Calculated properties

Within PBE, orthorhombic B3 P2 Sb1 (space group #44) is found to have a bulk modulus of 137 GPa.

Within HSE06, a 2D sheet of Se1 Te1 W1 (+1% biaxial strain in its plane) is found to have a theoretical band gap of 1.84 eV.

Within PBE, Pb2AsTaO6 (space group Amm2) (remark: doubtful: it includes the strain energy of another functional's geometry) is found to have an energy of formation of -1.66 eV/atom.

Within SevenNet-0 (machine-learned potential), orthorhombic Cr4 Li1 O8 Sb1 (space group #44) (remark: doubtful) is found to have a volume of 11.6 Å³/atom.

monoclinic ZrO2 (space group P21/c) was studied in PBEsol, where its volume equals 11.6 Å³/atom. Experiment gives ZrO2 (P21/c) a volume of 11.73 Å³/atom (298 K, diffraction).

Ga5SbAs6 (space group P3m1) was studied in PBEsol, where its theoretical band gap equals 0.00 eV.

RhFe (space group Pm-3m) (on the lattice of CoFe) was studied in PBEsol, where its mean distance to the nearest neighbour equals 2.423 Å and its mean distance from the Rh site to its 8 nearest neighbours equals 2.423 Å.

Within PET-MAD-S 1.6 (machine-learned potential), tetragonal O6 Sn1 Sr2 Ti1 (space group #87) (+1% biaxial strain in the (001) plane) is found to have a volume of 12.8 Å³/atom.

orthorhombic tridymite (SiO2) (space group #20) (+2.4% biaxial strain in the (001) plane, other dimensions held) was studied in PBE, where its mean distance to the nearest neighbour equals 1.620 Å, its shortest distance from Si to its first shell of neighbours equals 1.615 Å and its longest distance from Si to its first shell of neighbours equals 1.626 Å.

Ca2MnB6O12 (space group R-3) was studied in PBE+U, where its net moment equals 0.24 μB/atom.

rhombohedral ordered Hf0.5Zr0.5C (space group #166) (+4.5% shear strain between [1-100] and [0001]) was studied in PBE, where its mean distance to the nearest neighbour equals 2.285 Å, its shortest distance from C to its first shell of neighbours equals 2.280 Å and its longest distance from C to its first shell of neighbours equals 2.376 Å.

Within r2SCAN+D3(BJ), La3Si2N3O4 (space group I-4m2) is found to have a hole mass (harmonic mean over directions) of 1.061 m_e.

rock-salt CaS (space group #225) was studied in PBE, where its static permittivity equals 12.2. As measured, it has a static permittivity of 9.3.

Within PET-MAD-S 1.6 (machine-learned potential), tetragonal As2 F1 Rb1 W1 (space group #123) is found to have an elastic constant C11 of 236.3 GPa, an elastic constant C12 of 11.10 GPa, an elastic constant C13 of 50.34 GPa, an elastic constant C33 of 111.5 GPa and an elastic constant C44 of 48.57 GPa.

tetragonal Ge1 Hf1 O4 (space group #113) was studied in PBE, where its hole mass (harmonic mean over directions) equals 1.931 m_e.

trigonal C6 Ta5 V1 (space group #164) was studied in r²SCAN, where its volume equals 10.8 Å³/atom.